B2 MnZn (space group Pm-3m) | HSE06 | DOS near EF (about ±0.2 eV): 0.289 states/eV per atom | spin polarization near the Fermi level: -27.47 % | highest spin moment of any atom: 4.287 μ_B [expt.: Mn0.50Zn0.50 (alloy, β1, CsCl type, Pm-3m): ordered moment 3.4 μB (for Mn, canted, total Mn moment, neutron diffraction)]
tetragonal Al5CuLa (space group P4/mmm) | PET-OMAD-S (machine-learned potential) | lowest optical-branch frequency at the BZ center (negative for an imaginary mode): 93.66 1/cm
MgAu2Al (space group P4/mmm) | PET-OMAD-S (machine-learned potential) | single-crystal elastic constant C44: 47.32 GPa | Poisson's ratio (Hill): 0.381 | longitudinal wave velocity of the polycrystalline aggregate: 3.543 km/s | aggregate shear-wave velocity VS: 1.556 km/s | Debye temperature derived from elastic moduli: 205.5 K
trigonal Al8Y3Ba (space group P3m1) | SCAN (remark: doubtful: it includes the strain energy of another functional's geometry) | formation enthalpy: -0.42 eV atom⁻¹
rhombohedral RbAsTe2 (space group R3m) | PBEsol+D3(BJ) | volume per atom: 31.8 Å³ per atom
cubic AuK4Cl3 (space group Pm-3m) | PBEsol | electron effective mass m*: 0.63 m_e
TiS2 (space group R3m) | GFN1-xTB (tight binding) (remark: doubtful: it relaxed to a cell whose proportions differ from the given one's by over 8%) | volume per atom: 16.9 Å³ per atom [expt.: TiS2 (C2/m): volume 39.12 Å³/atom (diffraction)]
cubic AlSrF6 (space group Fm-3m) | HSE06 | lowest optical-branch frequency at the BZ center (negative for an imaginary mode): 38.05 1/cm
monoclinic AlGaB2P4 (space group Pm), -1.6% biaxial strain in the (100) plane | PBEsol | lowest optical-branch frequency at the BZ center (negative for an imaginary mode): 67.31 1/cm
cubic InRh2Co (space group Fm-3m) | MACE-MPA-0 (machine-learned potential) | B0: 175 GPa
tetragonal V2Ti2GeSi (space group P4mm) | rev-vdW-DF2 (remark: doubtful: it includes the strain energy of another functional's geometry) | formation enthalpy: -0.59 eV atom⁻¹
TaWN2 (space group P-6) | HSE06 | DOS near EF (about ±0.4 eV): 0.357 states/eV per atom